Calculations on B7N3P3As (Imm2) (+2.4% uniaxial strain along [001]) with HSE06 yield a calculated energy band gap of 1.25 eV. With revTPSS, we obtain for Pb2Si7C (R3m) a calculated energy band gap of 0.00 eV. With HSE06, we obtain for Fe4Ga4N (I4/mmm) (remark: doubtful) a calculated energy band gap of 0.00 eV. Calculations on SnH3Br (Cmc2_1) with LDA yield a calculated energy band gap of 3.17 eV. With HSE06, we obtain for Co3Mn2Si (P6_3/mmc) a calculated energy band gap of 0.00 eV. Calculations on LiPbCoH6 (P3m1) with HSE06 yield a calculated energy band gap of 2.86 eV. Calculations on Mg2GeSe4 (Fd-3m) ((001)-plane biaxial strain: +0.75%) with LC-ωPBE yield a calculated energy band gap of 5.05 eV. In the lab, unstrained Mg2GeSe4 (orthorhombic, Pnma) shows a band gap of 2.02 eV (single crystal). Calculations on Fe2WCSn (P4/mmm) ((001)-plane biaxial strain: +1%) with r²SCAN+rVV10 yield a calculated energy band gap of 0.00 eV. With HSE06+D3, we obtain for β-GaSe (P63/mmc) (+2% uniaxial strain along [11-20], other dimensions held) a calculated energy band gap of 1.73 eV. Experimentally, unstrained GaSe (P63/mmc) has a band gap of 1.98 eV (295 K, optical absorption). Calculations on ScLu3Ge4 (Cm) ((010)-plane biaxial strain: +2%) with TASK yield a calculated energy band gap of 0.00 eV. Calculations on PbCuAgY (F-43m) with LDA yield a calculated energy band gap of 0.00 eV. With DD-r²SCANH, we obtain for 21H-SiC (P3m1) (-2% biaxial strain in the (0001) plane) a calculated energy band gap of 2.77 eV. As measured, unstrained SiC (phase not stated) has a band gap of 2.3 eV (298 K, one of two polymorphs). Calculations on SnAl2PtO6 (R3) with HSE06 yield a calculated energy band gap of 0.00 eV. With PBEsol, we obtain for cubic zinc telluride a calculated energy band gap of 1.24 eV. In experiments on it, the band gap is 2.26 eV (298 K). With evGW0@r²SCAN, we obtain for TeAsCl (P3m1) a calculated energy band gap of 2.02 eV. With rVV10, we obtain for Au2U (Cmcm) a calculated energy band gap of 0.00 eV. With PBE0, we obtain for MnCu2SiSSe3 (Cm) a calculated energy band gap of 2.69 eV. Calculations on PbGe5 (P2_1/m) with HSE06 yield a calculated energy band gap of 0.00 eV. Calculations on Ga2In2GeO8 (C2/m) ((001) plane strained biaxially by -3%, remaining dimensions unchanged) with HSE06@PBE yield a calculated energy band gap of 3.80 eV. With LDA, we obtain for V2PtNi3 (P4/mmm) (on the lattice of V2FeNi3) a calculated energy band gap of 0.00 eV. Calculations on Sn3Br2I4 (P-3m1) with LDA yield a calculated energy band gap of 1.51 eV. Calculations on Au2Ba2Te2Se (C2/m) (at the lattice parameters of Ba2Ag2Te2Se) with PBEsol yield a calculated energy band gap of 0.64 eV. With PBEsol, we obtain for AlGa2B2As5 (Cm) (Cm site ordering, fraction of unlike pairs = 50%) a calculated energy band gap of 0.30 eV. With PBEsol, we obtain for Sn2Ir5 (P4/mmm) a calculated energy band gap of 0.00 eV.